Calculated properties

Cu2Ni3Co (space group P2/m)
functional: EAM (force field)
frequency of the lowest Γ-point optical mode (negative values denote imaginary frequencies): 114.4 1/cm

Pb2MgSnTe4 (space group R3m), +1% biaxial strain in the (11-20) plane
functional: HSE06
calculated band gap: 0.7 eV

wurtzite boron monophosphide
functional: LDA
cell volume per atom: 11 Å3/atom
experiment: BP (F-43m): volume 11.68 Å³/atom (diffraction)

ordered Mg0.5Zn0.5S (space group Pna2_1), (001) in-plane biaxial strain of +0.5%
functional: r²SCAN+D4
strain energy per atom: 0.408 meV atom⁻¹
mean in-plane stress σ_∥ (positive = tensile): 0.621 GPa

AlInZn3S6 (space group R3m)
functional: HSE06+D3(BJ)
calculated band gap: 0.9 eV

PbTe (space group P63/mmc), -2.4% biaxial strain in the (11-20) plane
functional: rev-vdW-DF2
remark: without LO-TO splitting
top zone-centre optical mode: 106 1/cm
experiment: unstrained PbTe (Fm-3m): highest zone-centre phonon 31.7 cm⁻¹ (a transverse optical mode, at 300 K)

WGe2 (space group I4/mmm), -1% biaxial strain in the (001) plane
functional: OFR2
calculated band gap: 0.0 eV

ordered Mg0.5Cd0.5Cl (space group C2/m)
functional: HSE06
cell volume per atom: 30 Å3/atom